Task: estimate the r²SCAN+rVV10 result for the (112̄0) facet of BiSnCuCo (space group P3m1, No. 156) (4.1 Å thick film).
Answer: calculated electronic band gap 0.00 eV

Task: estimate the DFT (PBEsol) result for neutral zirconium on the lead site in Pb₃Zr₅Se (space group P6₃/mcm, No. 193) (cell size N_atoms = 36).
Answer: DOS within ~0.4 eV of EF 0.593 states/eV per atom

Task: estimate the HSE06 hybrid DFT result for the (100) facet of Ga₅Ge (space group Cmmm, No. 65) (11.7 Å thick film) (remark: doubtful).
Answer: DOS within ~0.2 eV of EF 0.355 states/eV per atom

Task: estimate the r2SCAN meta-GGA result for the (101̄0) facet of AuIr₂La₃Mg₃ (space group P6̄2m, No. 189) (19.6 Å thick film).
Answer: ⟨dNN⟩ 2.828 angstrom, vertical distance between the film's topmost and bottommost nuclei 18.93 angstrom and shortest interatomic contact 2.646 angstrom

Q: What does DFT (PBEsol) give for Al₃ScCu₄Sr₄N₄ (space group I4mm, No. 107)?
A: The cell volume per atom is 17.4 A^3/atom.

Q: What does r2SCAN meta-GGA give for Sc substituting for Pt in L10 CoPt (space group P4/mmm) (1 in 16) (remark: doubtful: it includes the strain energy of another functional's geometry)?
A: The substitutional energy is -0.65 eV.

Task: estimate the DFT (PBEsol) result for the (001) surface of Ag2Te3 (space group Immm) (5.0 Å film).
Answer: DOS within ~0.2 eV of EF 0.779 states/eV per atom

Task: estimate the r²SCAN+D3(BJ) result for an isolated sheet of α-zirconium nitride chloride (2-layer stack).
Answer: me* 0.37 m0

Task: estimate the DFT (PBEsol) result for Pb₃Au (space group I4̄2m, No. 121).
Answer: cell volume per atom 26.5 A^3/atom
In experiments on Pb3Au (I-42m), the volume is 26.27 Å³/atom (diffraction).

Q: What does HISS+SOC give for a substitutional bismuth impurity at the antimony site (site 3 of 4) in Ge₂Sb₄SeTe₇ (space group Pm, No. 6) (1 in every 8 substituted)?
A: The calculated gap between the highest occupied and lowest unoccupied levels is 0.000 eV.

Q: What does DFT (PBEsol) give for K2LiAg3V2O8 (space group P-4) (remark: doubtful: the cell and its end members may not have kept one structure)?
A: The mixing energy relative to KAg₂VO₄ and KLi₂VO₄ in the I4̄2m structure is 0.062 meV/atom.

Task: estimate the PET-OMAD-S (machine-learned potential) result for a substitutional zinc impurity at the gold site in SnAu₂Ba (space group R3̄m, No. 166) (1 in every 16 substituted).
Answer: substitutional energy 0.42 eV

Q: What does LC-ωPBE give for BiMg₂PO₆ (space group Cmcm, No. 63)?
A: The calculated largest eigenvalue gap in the neighborhood of the Fermi level is 10.21 eV and the calculated gap between the highest occupied and lowest unoccupied levels is 10.21 eV.

Task: estimate the r2SCAN meta-GGA result for Zn₂Au₃Sr (space group P6/mmm, No. 191).
Answer: DOS within ~0.4 eV of EF 0.371 states/eV per atom

Task: estimate the r2SCAN meta-GGA result for Ba₂P₇Br (space group P2₁/m, No. 11).
Answer: unit-cell edge length a 6.372 angstrom, cell length b 6.918 angstrom and lattice parameter c 11.98 angstrom

Task: estimate the SOGGA11 result for Ga₆TeSe₂S₃ (space group P3m1, No. 156) (remark: doubtful: it includes the strain energy of another functional's geometry).
Answer: ΔHf -0.42 eV per atom

Q: What does optB88-vdW give for Co₅Cr (space group Cm, No. 8) (remark: doubtful: it includes the strain energy of another functional's geometry)?
A: The ΔHf is 0.05 eV per atom.

Q: What does DFT (PBEsol) give for the (100) surface of Cs2MnF2Cl4 (space group I4/mmm) (10.3 Å film)?
A: The electron affinity is 5.45 eV.

Q: What does r2SCAN meta-GGA give for PdRbCsH₂ (space group Cmcm, No. 63)?
A: The me* is 0.40 m0.

Q: What does DFT (PBEsol) give for Ni₅Pd₄Fe₄ (space group I4/m, No. 87)?
A: The wavenumber of the lowest-lying optical phonon at the Brillouin zone centre (negative if imaginary) is 104.3 cm^-1.

Q: What does HSE06+D3 give for WMo₃S₄Se₄ (space group Pm, No. 6)?
A: The cell volume per atom is 19.0 A^3/atom.

Task: estimate the PBEsol+DMFT result for a neutral cobalt vacancy in InCo₄Se₈ (space group F4̄3m, No. 216) (cell size N_atoms = 26).
Answer: largest persistent d-electron local moment in the paramagnet 0.130 Bohr magnetons and maximum instantaneous local moment of a d shell 1.385 Bohr magnetons

Task: estimate the r²SCAN+rVV10 result for the (112̄0) facet of SnIn₂SrO₆ (space group R3̄, No. 148) (5.5 Å thick film).
Answer: surface formation energy 1.18 J/m2

Task: estimate the HISS result for 4Hb-tantalum diselenide (space group P6₃/mmc, No. 194).
Answer: DOS within ~0.4 eV of EF 0.439 states/eV per atom

Q: What does SOGGA give for a substitutional palladium impurity at the aluminum site in Al₂Ru (space group I4/mmm, No. 139) (25% Pd doping) (remark: doubtful)?
A: The net spin magnetic moment per cell is 0.127 Bohr magnetons and the maximum spin magnetic moment on a single atom is 0.056 Bohr magnetons.

Q: What does r2SCAN meta-GGA give for Al₂In₂P₃Sb (space group R3m, No. 160)?
A: The unit-cell edge length a is 4.115 angstrom and the lattice parameter c is 40.94 angstrom.

Q: What does rev-vdW-DF2 give for Pb substituting for Ti in Ti2Te (space group I4/mmm) (1 in 18) (remark: doubtful: it includes the strain energy of another functional's geometry)?
A: The substitutional energy is 2.29 eV.

Q: What does r2SCAN meta-GGA give for HfScN₂ (space group P4/mmm, No. 123)?
A: The DOS within ~0.2 eV of EF is 0.205 states/eV per atom and the average vF is 9.356 10⁵ m/s.

Task: estimate the vdW-DF-cx result for the (001) facet of lithium superoxide (space group Pbca, No. 61) (7.4 Å thick film).
Answer: ionization potential 5.07 eV

Task: estimate the HSE06 hybrid DFT result for a sheet of AgCrP2S6 (space group P2/c) (1 layer) (remark: not the ground state).
Answer: ionization potential 6.73 eV

Q: What does MS0 give for a substitutional palladium impurity at the copper site (13-fold site) in Cu₇Ni₂ (space group P6̄2m, No. 189) (4.76% Pd doping)?
A: The DOS within ~0.4 eV of EF is 0.639 states/eV per atom.

Task: estimate the r2SCAN meta-GGA result for a neutral selenium vacancy (site 1 of 2) in a sheet of ReSeTe (cell size N_atoms = 36).
Answer: electron affinity 4.31 eV